{"compound": "FePd2Pt", "space_group": "Fmmm, no. 69", "method": "PBEsol+DMFT", "long-time d-shell moment in the paramagnet (maximum over sites) [Bohr magnetons]": 2.946, "largest instantaneous d-electron local moment [Bohr magnetons]": 3.071}
{"compound": "GaAl4P5", "space_group": "I-4, no. 82", "system": "+1.6% (001) biaxial strain, out-of-plane dimension fixed", "method": "DFT (LDA)", "computed bandgap [eV]": 1.42}
{"compound": "Mg5PdZn", "space_group": "P4/mmm, no. 123", "method": "DFT-PBEsol", "single-crystal elastic constant C33 [GPa]": 65.42, "single-crystal elastic constant C44 [GPa]": 41.62, "polycrystalline Poisson's ratio ν (Hill average)": 0.269, "polycrystalline P-wave velocity [km/s]": 5.047, "polycrystalline shear wave velocity [km/s]": 2.840, "θ_D from the mean sound velocity [K]": 347.7}
{"compound": "CaPdPtGa2", "space_group": "I-4m2, no. 119", "method": "DFT-PBEsol", "remark": "without LO-TO splitting", "top zone-centre optical mode [cm⁻¹]": 242}
{"compound": "Na4PdPtH4", "space_group": "Cmmm, no. 65", "method": "DFT-PBEsol", "density of states within about 0.2 eV of the Fermi energy [states/eV per atom]": 0.071, "Hill-averaged shear modulus G_H [GPa]": 16.14, "Young's modulus (Voigt–Reuss–Hill average) [GPa]": 41.09, "polycrystalline Poisson's ratio ν (Hill average)": 0.273, "polycrystalline P-wave velocity [km/s]": 3.310, "polycrystalline shear wave velocity [km/s]": 1.850}
{"compound": "TaTiGe", "space_group": "P-62m", "method": "DFT-r2SCAN", "formation enthalpy [eV/atom]": -0.53}
{"compound": "NbCuB", "space_group": "P-62m, no. 189", "method": "DFT-PBEsol", "resistivity ρ at 300 K [μΩ cm]": 92.3}
{"compound": "Sr2CuO3", "space_group": "Immm", "system": "+2.4% biaxial strain in the (001) plane, other dimensions held", "method": "EV93", "density of states within about 0.2 eV of the Fermi energy [states/eV per atom]": 0.120}
{"compound": "HfSiO4", "space_group": "I41/amd, no. 141", "system": "ε_biax = -3% in the (001) plane", "method": "DFT-PBEsol", "volume per atom [Å^3/atom]": 10.4, "measured": "unstrained HfSiO4 (I41/amd): volume 10.73 Å³/atom (diffraction)"}
{"compound": "Mg3O2Se", "space_group": "Cc, no. 9", "method": "SCAN+rVV10", "volume per atom [Å^3/atom]": 15.2}
{"compound": "YPt2Pd", "space_group": "P4/mmm, no. 123", "method": "PET-OMat-S (machine-learned potential)", "single-crystal elastic constant C44 [GPa]": 79.11, "polycrystalline Poisson's ratio ν (Hill average)": 0.317, "polycrystalline P-wave velocity [km/s]": 4.125, "polycrystalline shear wave velocity [km/s]": 2.135, "θ_D from the mean sound velocity [K]": 274.2}
{"compound": "Ba2TiMnO6", "space_group": "Fm-3m", "method": "DFT-PBEsol", "remark": "not the ground state", "computed bandgap [eV]": 0.91}
{"compound": "Nb", "space_group": "Fddd, no. 70", "method": "rev-vdW-DF2", "density of states within about 0.2 eV of the Fermi energy [states/eV per atom]": 1.122, "avg. Fermi velocity v_F [10⁵ m/s]": 5.619}
{"compound": "Au3Sn4", "space_group": "C2/m, no. 12", "method": "SevenNet-l3i5 (machine-learned potential)", "Hill-averaged shear modulus G_H [GPa]": 6.96, "Young's modulus (Voigt–Reuss–Hill average) [GPa]": 20.14, "polycrystalline Poisson's ratio ν (Hill average)": 0.448, "polycrystalline P-wave velocity [km/s]": 2.686, "polycrystalline shear wave velocity [km/s]": 0.827, "θ_D from the mean sound velocity [K]": 96.11}
{"compound": "SrCdSbH", "space_group": "P3m1", "method": "DFT-PBEsol", "single-crystal elastic constant C13 [GPa]": 23.26, "single-crystal elastic constant C33 [GPa]": 47.21, "single-crystal elastic constant C44 [GPa]": 28.30, "polycrystalline Poisson's ratio ν (Hill average)": 0.253, "polycrystalline P-wave velocity [km/s]": 3.598, "polycrystalline shear wave velocity [km/s]": 2.068}
{"compound": "CaLaPTe", "space_group": "R3m, no. 160", "system": "cell parameters taken from CaLaAsTe", "method": "DFT-r2SCAN", "average nearest-neighbor distance [angstrom]": 3.065, "mean distance d_avg of the 6 nearest atoms from the P site [angstrom]": 3.021}
{"compound": "Mg2CdSe2Te", "space_group": "Cmc21", "system": "-2% uniaxial strain along [100]", "method": "DFT-HSE06", "computed bandgap [eV]": 2.72}
{"compound": "Cs2KRbSe2", "space_group": "P-4m2", "system": "on the lattice of Cs2KRbTe2", "method": "DFT-r2SCAN", "computed bandgap [eV]": 1.83}
{"compound": "BaRhCl6", "space_group": "R-3m", "method": "DFT-PBEsol", "volume per atom [Å^3/atom]": 24.1}
{"compound": "Mo4ZnGeC2", "space_group": "P-6m2, no. 187", "method": "DFT-PBEsol", "resistivity ρ at 300 K [μΩ cm]": 31.1}
{"compound": "Ta2NbRh", "space_group": "P4/mmm, no. 123", "method": "DFT-PBEsol", "remark": "without LO-TO splitting", "top zone-centre optical mode [cm⁻¹]": 244}
{"compound": "InAlP2", "space_group": "P3m1", "method": "N12", "volume per atom [Å^3/atom]": 22.2}
{"compound": "NiGaP", "space_group": "F-43m, no. 216", "system": "cell parameters taken from NiAlP", "method": "DFT-PBEsol", "density of states within about 0.2 eV of the Fermi energy [states/eV per atom]": 0.284, "avg. Fermi velocity v_F [10⁵ m/s]": 6.302, "largest atomic spin magnetic moment [Bohr magnetons]": 0.000}
{"compound": "Ga5PAs2Sb2", "space_group": "Imm2, no. 44", "method": "r2SCAN+D4", "computed bandgap [eV]": 0.56}